Calculated properties

crystal; symmetry; observed; functional; remark; result
V4P3; Cmcm; -; RPBE//rev-vdW-DF2; not checked against measurements; formation energy (from solid V and black phosphorus) -0.84 eV atom⁻¹
orthorhombic tungsten phosphide; -; -; optB88-vdW//rev-vdW-DF2; not checked against measurements; formation energy (from solid W and black phosphorus) -0.34 eV atom⁻¹
Zr7P4; C2/m; -; r2SCAN+rVV10//rev-vdW-DF2; not checked against measurements; formation energy (from solid Zr and black phosphorus) -1.32 eV atom⁻¹
iridium monoboride (IrB); Cmcm; -; r2SCAN+rVV10//rev-vdW-DF2; not checked against measurements; formation energy -0.23 eV atom⁻¹
Ru2Al3; I4/mmm; -; PBEsol on rescaled r2SCAN geometries; -; formation energy -0.67 eV atom⁻¹
diniobium nitride (Nb2N); P-31m; formation enthalpy -255.6 kJ/mol, or -0.8832 eV/atom (298.15 K, combustion bomb calorimetry); r2SCAN+rVV10 on rescaled r2SCAN geometries; -; formation energy -1.11 eV atom⁻¹
AlB2-type zirconium diboride; -; formation enthalpy -322.6 kJ/mol (single crystal, 298.15 K, recommended value); optB88-vdW//rev-vdW-DF2; not checked against measurements; formation energy -1.01 eV atom⁻¹
HfBr4; C2/c; -; r2SCAN+rVV10//rev-vdW-DF2; "not checked against measurements; has imaginary modes"; formation energy (from solid Hf and Br₂ gas) -1.82 eV atom⁻¹
platinum tribromide (PtBr3); R-3; -; rev-vdW-DF2; not checked against measurements; formation energy (from solid Pt and Br₂ gas) -0.47 eV atom⁻¹
WC-type ruthenium monoboride; -; -; optB88-vdW//rev-vdW-DF2; not checked against measurements; formation energy -0.29 eV atom⁻¹
C15 ZrZn2; -; formation enthalpy -148 kJ/mol (298 K); RPBE//rev-vdW-DF2; not checked against measurements; formation energy -0.29 eV atom⁻¹
molybdenum triiodide (MoI3); P63/mcm; -; rev-vdW-DF2; "not checked against measurements; has imaginary modes; open d shells are described poorly without a U"; formation energy (from solid Mo and I₂ gas) -0.48 eV atom⁻¹
titanium trialuminide (TiAl3); I4/mmm; TiAl3 (DO22, I4/mmm): formation enthalpy -146.4 kJ/mol (298 K); PBEsol on rescaled r2SCAN geometries; -; formation energy -0.40 eV atom⁻¹
Pt5Al3; Pbam; formation enthalpy -704 kJ/mol (quoted from the de Boer and Pretorius compilations); RPBE//rev-vdW-DF2; -; formation energy -0.90 eV atom⁻¹
Pt7Zn12; Pbam; -; optB88-vdW//rev-vdW-DF2; not checked against measurements; formation energy -0.48 eV atom⁻¹
hafnium diphosphide (HfP2); Pnma; -; rev-vdW-DF2; not checked against measurements; formation energy (from solid Hf and black phosphorus) -0.98 eV atom⁻¹
Nb7P4; C2/m; -; optB88-vdW//rev-vdW-DF2; not checked against measurements; formation energy (from solid Nb and black phosphorus) -0.85 eV atom⁻¹
L12 scandium trialuminide; -; formation enthalpy -174 kJ/mol (L12 ordered cubic, 300 K); r2SCAN+rVV10//rev-vdW-DF2; counts from a magnetic state of an element, which rev-vdW-DF2 finds nonmagnetic; formation energy -0.50 eV atom⁻¹
B2 ruthenium aluminide; Pm-3m; formation enthalpy -120 kJ/mol; rev-vdW-DF2; -; formation energy -0.63 eV atom⁻¹
titanium disilicide (TiSi2); Fddd; formation enthalpy -42.9 kcal/mol, or -0.62 eV/atom (298 K); optB86b-vdW on r2SCAN geometries; -; formation energy -0.55 eV atom⁻¹
CsCl-type ruthenium monosilicide; Pm-3m; RuSi (phase not stated): formation enthalpy -15.9 kcal/mol (298 K); RPA@PBEsol//rev-vdW-DF2; not checked against measurements; formation energy -0.61 eV atom⁻¹
HfB2; P6/mmm; formation enthalpy -334.7 kJ/mol, or -1.156 eV/atom (hexagonal, 298 K); DFT (r2SCAN); -; formation energy -1.07 eV atom⁻¹
MnP-type platinum silicide; -; formation enthalpy -120 kJ/mol (298.15 K); RPA@PBEsol//rev-vdW-DF2; not checked against measurements; formation energy -0.63 eV atom⁻¹
CoP; Pnma; -; r2SCAN+rVV10//rev-vdW-DF2; not checked against measurements; formation energy (from solid Co and black phosphorus) -0.54 eV atom⁻¹
zirconium monocarbide (ZrC); Fm-3m; formation enthalpy -47.7 kcal/mol (cubic); PBEsol on rescaled r2SCAN geometries; -; formation energy -0.93 eV atom⁻¹
V8C7; P4332; -; r2SCAN+rVV10//rev-vdW-DF2; not checked against measurements; formation energy -0.67 eV atom⁻¹
pentavanadium trisilicide (V5Si3); I4/mcm; formation enthalpy -110.5 kcal/mol (298 K); r2SCAN+rVV10//rev-vdW-DF2; -; formation energy -0.64 eV atom⁻¹
ScAl; Pm-3m; -; r2SCAN+rVV10 on rescaled r2SCAN geometries; -; formation energy -0.49 eV atom⁻¹
Ta2AlC; P63/mmc; -; PBEsol on rescaled r2SCAN geometries; -; formation energy -0.58 eV atom⁻¹
nickel monosilicide (NiSi); Pnma; formation enthalpy -21.41 kcal/mol (298 K); r2SCAN+rVV10 on rescaled r2SCAN geometries; -; formation energy -0.49 eV atom⁻¹
molybdenum tetrachloride (MoCl4); P-31m; MoCl4 (phase not stated): formation enthalpy -477 kJ/mol, or -0.989 eV/atom (298 K); rev-vdW-DF2; "not checked against measurements; has imaginary modes; open d shells are described poorly without a U"; formation energy -1.00 eV atom⁻¹
Ru5Si3; Pbam; -; rev-vdW-DF2; -; formation energy -0.40 eV atom⁻¹